DFT results

crystal; symmetry; case; functional; remark; result; measured
cubic barium zirconate; -; (111) in-plane biaxial strain of +2%; GGA-PBE; -; calculated band gap 2.91 eV; unstrained BaZrO3 (cubic perovskite, Pm-3m): band gap 5.3 eV
La3Al; Pm-3m; -; MACE-MPA-0 (machine-learned potential); -; "isotropic shear modulus μ (Hill approximation) 23.91 GPa; VRH-averaged elastic modulus E 58.77 GPa; elastic constant C11 61.83 GPa; elastic constant C12 23.33 GPa; elastic constant C44 27.63 GPa; ν_VRH 0.229"; -
ordered Ge0.5Si0.5O2; #65; -; r²SCAN; without LO-TO splitting; highest phonon wavenumber at q = 0 (without LO–TO splitting) 906 1/cm; -
InAl5P6; #156; -; rev-vdW-DF2; -; volume 21.7 Å³/atom; -
Li2MgPb; #225; -; GGA-PBE; -; "D_calc 5.129 g/cm^3; average nearest-neighbor distance 2.955 Å; a-axis length 6.824 Å; mean bond length between the Mg site and its 8 nearest neighbours 2.955 Å"; a = 6.781 Å (Cu2MnAl type)
HfTi2SiO8; #6; -1.5% axial strain in the [010] direction; r²SCAN; -; "hole conductivity effective mass (directional harmonic mean) 1.935 m0; ΔE vs. the undeformed cell 2.934 meV per atom; longitudinal stress in uniaxial tension (+) or compression (−) -6.176 GPa"; -
δ′-dititanium nitride; -; (001) in-plane biaxial strain of -2.4%; PET-MAD-S 1.6 (machine-learned potential); -; "ΔE vs. the undeformed cell 19.62 meV per atom; average in-plane stress (tensile positive) -10.96 GPa"; -
ordered TiSi0.5Ge0.5; #71; -; PET-OMAD-S (machine-learned potential); -; volume 14.8 Å³/atom; -
ZrO2; P42/nmc; -; SevenNet-l3i5 (machine-learned potential); -; volume 11.7 Å³/atom; volume 11.16 Å³/atom (diffraction)
SnCdSe2; #166; same cell size and shape as SnZnSe2; GGA-PBEsol; -; "average DOS within approximately ±0.2 eV of the Fermi level 0.171 states/eV per atom; mean carrier speed at the Fermi energy 5.741 10⁵ m/s"; -
ordered SrHf0.5Zr0.5O3; #123; -; r2SCAN+rVV10; -; calculated direct band gap 4.337 eV; -
ZrWN2; P-6; -3% biaxial strain in the (0001) plane, other dimensions held; r²SCAN; -; "average DOS within approximately ±0.4 eV of the Fermi level 0.137 states/eV per atom; ΔE vs. the undeformed cell 50.23 meV per atom; average in-plane stress (tensile positive) -23.77 GPa"; -